Simulation summary

We ran r2SCAN meta-GGA on tetragonal ordered Hf$_{0.75}$Zr$_{0.25}$O$_2$ (I$\bar{4}$2m, No. 121) (ε$_{biax}$ = +2% in the (001) plane, all other strains zero) (remark: without LO-TO splitting) and found that its ω$_{max}$(Γ) is 684 cm⁻¹. When rhombohedral AcCd$_2$BiO$_6$ (actinium cadmium bismuth oxide) (R3, No. 146) is calculated with MACE-MPA-0 (machine-learned potential) (remark: without LO-TO splitting), the ω$_{max}$(Γ) is 569 cm⁻¹. We ran PET-OMat-S (machine-learned potential) on rhombohedral As1 La4 Te3 (R$\bar{3}$m, No. 166) (remark: without LO-TO splitting) and found that its ω$_{max}$(Γ) is 164 cm⁻¹. When 4H-Ge (P63/mmc) (+3% shear strain between [0001] and [11-20]) is calculated with Tersoff (force field) (remark: without LO-TO splitting), the ω$_{max}$(Γ) is 336 cm⁻¹. Experiment gives unstrained Ge (Fd-3m) a highest zone-centre phonon of 301 cm⁻¹ (Raman spectroscopy). When hexagonal PtAs (platinum arsenide) (P6$_3$/mmc, No. 194) is calculated with AM05 (remark: without LO-TO splitting), the ω$_{max}$(Γ) is 195 cm⁻¹. We ran r²SCAN+D3(BJ) on C9H5N (P-1) (at 1.5 GPa) (remark: without LO-TO splitting) and found that its ω$_{max}$(Γ) is 3226 cm⁻¹. We ran PET-OMAD-S+D3(BJ) (machine-learned potential) on Zn2GeO4 (R-3) (-2% uniaxial strain along [0001]) (remark: without LO-TO splitting) and found that its ω$_{max}$(Γ) is 785 cm⁻¹. Experimentally, unstrained Zn2GeO4 (R-3) has a highest zone-centre phonon of 802 cm⁻¹ (micro-Raman). When Cu2MoTe4 (I-42m) is calculated with r²SCAN+rVV10 (remark: without LO-TO splitting), the ω$_{max}$(Γ) is 275 cm⁻¹. When tetragonal Ru-Mn compound Ru$_5$Mn$_3$ (I4/mmm, No. 139) is calculated with r2SCAN meta-GGA (remark: not the ground state; doubtful; without LO-TO splitting), the ω$_{max}$(Γ) is 270 cm⁻¹. When Pt3Co3Al2 (Pmmm) is calculated with EAM (force field) (remark: doubtful: it relaxed to a cell whose proportions differ from the given one's by over 8%; without LO-TO splitting), the ω$_{max}$(Γ) is 311 cm⁻¹. When trigonal Co-Al-Pb compound Co$_2$AlPb$_2$ (P$\bar{3}$m1, No. 164) is calculated with DFT (PBEsol) (remark: without LO-TO splitting), the ω$_{max}$(Γ) is 369 cm⁻¹. We ran r2SCAN meta-GGA on cubic Ti-Pt-Cu compound TiPt$_4$Cu (F$\bar{4}$3m, No. 216) (remark: without LO-TO splitting) and found that its ω$_{max}$(Γ) is 304 cm⁻¹.